Simulation summary

| Formula | Symmetry | Case | Functional | Remark | Result | lab value |
|---|---|---|---|---|---|---|
| CuPdRh6 | C2/m, #12 | ordered C2/m structure with 83% unlike-atom pairs | PET-OMAD-S (machine-learned potential) | - | volume 13.4 Å³/atom | - |
| ordered ScTe0.5S0.5 | R3m, #160 | - | mTASK | doubtful: the k-mesh, or the interpolation on it, may be too coarse | DOS near EF (about ±0.2 eV) 0.197 states/eV per atom; mean magnitude of the group velocity on the Fermi surface 2.922 10⁵ m/s | - |
| RhTa5 | Cmmm, #65 | +3% axial strain along [100] at fixed cross-section | DFT-LDA | doubtful: the average over energy may be far from the value at the Fermi level itself, and can even change the other way | DOS near EF (about ±0.2 eV) 0.754 states/eV per atom | - |
| CdI2-type PdTe2 | - | biaxially strained by +1.5% in the (10-10) plane | HSE | - | volume 24.9 Å³/atom | unstrained PdTe2 (P-3m1): volume = 23.90 Å³/atom (113 K, diffraction) |
| Fe3Mn | P4/mmm, #123 | - | PET-OMat-S (machine-learned potential) | - | ΔE (vs. P2/m phase) -11.57 meV/atom | - |
| CrB-type CoY | Cmcm, #63 | - | MVS | - | DOS near EF (about ±0.2 eV) 0.963 states/eV per atom; mean magnitude of the group velocity on the Fermi surface 1.805 10⁵ m/s | - |
| CoMgMn2 | F-43m, #216 | - | SOGGA | not the ground state | volume 12.9 Å³/atom | - |
| CoFe2Mn3 | P2/m, #10 | P = 8 GPa | HSE12s | - | magnetization M 0.00 μB per atom | - |